Simulation summary

We ran r2SCAN on the point defect Os_Ru (site 1 of 3) in Sc6Ru5Fe (C2/m) (1 in 10) and found that its density of states within about 0.4 eV of the Fermi level is 0.674 states/eV per atom, its spin polarisation near the Fermi level is -15.69 % and its largest spin moment on one atom is 2.802 μB. We ran HSE06 on a (100) film of Ag4Zn5 (about 8 Å thick ({110} on the underlying cubic axes), with Mg for the outermost Ag) and found that its calculated band gap is 0.00 eV. When the point defect I_Se (site 5 of 5) in Zr2Sn3S5Se5 (P3m1) (1 in 15) is calculated with LDA (remark: doubtful: it includes the strain energy of another functional's geometry), the substitution energy is -0.26 eV. When the point defect Sr_Y in YRhAu2 (P4/mmm) (1 in 8) is calculated with PBEsol (remark: doubtful), the substitution energy is 1.57 eV. We ran HSE06 on the Sr2Mn3As2O2(100) surface (I4/mmm) (3.9 Å film) and found that its net magnetic moment is 1.47 μB per atom. When ScZr4In5 (P4/mmm) is calculated with r2SCAN, the density of states within about 0.2 eV of the Fermi level is 0.690 states/eV per atom. When the point defect V_S⁰ (site 5 of 5) in Cd5ZnS5Te (Cm) (36-atom cell, from the pure elements) is calculated with r2SCAN+D3(BJ)+SOC (remark: doubtful: it includes the strain energy of another functional's geometry), the formation energy is 3.27 eV. We ran PBEsol on Pt2Te3 (C2/m) and found that its density of states within about 0.4 eV of the Fermi level is 0.318 states/eV per atom. We ran BLYP on a neutral B vacancy in BaGa2B2O7 (Cmcm) (24-atom cell) and found that its net spin moment of the cell is 3 μB and its largest spin moment on one atom is 0.995 μB. We ran HISS on the Pt2Cu13(100) surface (P-1) (10.6 Å film) (remark: doubtful: it includes the strain energy of another functional's geometry) and found that its surface energy is 1.56 J/m². When a two-dimensional (2D) nanosheet of FePb2C6N6 (P-3) (1 layer) is calculated with HSE06, the electron affinity is 0.77 eV. When SnZrBr6 (R-3) is calculated with PBEsol, the volume is 31.4 Å³ per atom. When the point defect V_In⁰ (site 2 of 3) in ordered Sc0.25In0.375Ga0.375N (Cm) (32-atom cell) is calculated with AM05, the net spin moment of the cell is 3 μB and the largest spin moment on one atom is 0.798 μB. When KRb3Te2Br8I4 (Pm) is calculated with PET-OMAD-S+D3(BJ) (machine-learned potential), the formation energy is -1.25 eV per atom. When Mg4CuIn (C2/c) is calculated with MACE-MPA-0 (machine-learned potential), the formation energy is -0.07 eV per atom. We ran r2SCAN on Ca2MoO5 (C2) and found that its calculated smallest direct gap is 3.390 eV. We ran PET-OMAD-S (machine-learned potential) on In4B4P2SbAs5 (I-42m) and found that its shear modulus (Hill average) is 39.71 GPa, its Young's modulus (Hill average) is 102.4 GPa, its highest zone-centre vibration of the computed cell is 581.9 cm⁻¹, its energy of mixing from In2B2PSb3 and In2B2PAs3 in the P-4m2 structure is -3.979 meV/atom, its Poisson's ratio (Hill average) is 0.289 and its Vickers hardness (empirical estimate) is 5.997 GPa. We ran HSE06 on Ca2CrNbO6 (P2_1/c) (remark: not the ground state) and found that its lattice constant a is 5.396 Å, its lattice constant b is 5.502 Å, its lattice constant c is 9.378 Å, its density is 4.672 g/cm³, its mean distance to the nearest neighbour is 2.047 Å and its β of the conventional cell is 125.0 °. Experiment gives Ca2CrNbO6 (P21/c) a = 5.42, b = 5.491 Å (powder, Rietveld refinement, on the paper's own axes). When TaMo3S4Se4 (Pm) is calculated with rev-vdW-DF2 (remark: doubtful: it includes the strain energy of another functional's geometry), the formation energy is -0.92 eV per atom. We ran vdW-DF2 on a slab model of the (110) surface of FeCo5Al4 (about 8 Å thick) and found that its density of states within about 0.2 eV of the Fermi level is 0.670 states/eV per atom, its spin polarisation near the Fermi level is -9.92 % and its largest spin moment on one atom is 2.698 μB. We ran r2SCAN+rVV10 on a two-dimensional (2D) nanosheet of ordered Hf0.8Zr0.2SSe (Cm) (2 layers) (remark: doubtful) and found that its electron affinity is 5.05 eV. We ran r2SCAN+D3(BJ)-ATM+SOC on the point defect Al_Zr⁰ in Zr2VAl3 (R-3m) (24-atom cell, from the pure elements) (remark: doubtful: it includes the strain energy of another functional's geometry) and found that its formation energy is 0.89 eV. We ran HSE06 on the point defect Ge_As (site 4 of 4) in ordered In0.875Ga0.125As (P2) (1 in 16) and found that its substitution energy is 1.63 eV. We ran HSE06 on ordered Ga0.6Al0.4As0.8Sb0.2 (C2) and found that its lattice constant a is 5.771 Å, its lattice constant b is 28.86 Å, its lattice constant c is 4.080 Å, its density is 4.730 g/cm³, its mean distance to the nearest neighbour is 2.485 Å and its mean distance from As to its 4 nearest neighbours is 2.474 Å. When O substituting for F in Cs4HF3 (Pm-3m) (1 in 12) is calculated with r2SCAN+D4, the calculated widest gap near the Fermi level is 3.004 eV and the calculated gap between filled and empty levels is 0.060 eV. We ran r2SCAN+D3(BJ) on Y6Au5Sn (Cmmm) and found that its density of states within about 0.4 eV of the Fermi level is 0.609 states/eV per atom. We ran HSE06 on LiO3 (lithium ozonide) (Imm2) and found that its density of states within about 0.2 eV of the Fermi level is 0.132 states/eV per atom. When the NbRh(010) surface (P2_1/m) (6.8 Å film) is calculated with HSE06 (remark: doubtful: it includes the strain energy of another functional's geometry), the surface energy is 2.62 J/m². We ran PBE0-1/3 on the point defect H_F (site 1 of 3) in cryolite-type sodium hexafluoroscandate (1 in 24) and found that its calculated widest gap near the Fermi level is 8.069 eV and its calculated gap between filled and empty levels is 8.069 eV. We ran r2SCAN on the clinopyroxene cobalt metagermanate(001) surface (9.9 Å film) and found that its largest spin moment on one atom is 2.632 μB. When In3Se (C2/m) is calculated with r2SCAN, the density of states within about 0.4 eV of the Fermi level is 0.354 states/eV per atom. We ran GAM on the point defect Sb_As (8-fold site) in Ca6As3O2 (Fmmm) (1 in 9) (remark: doubtful: it includes the strain energy of another functional's geometry) and found that its substitution energy is 0.64 eV.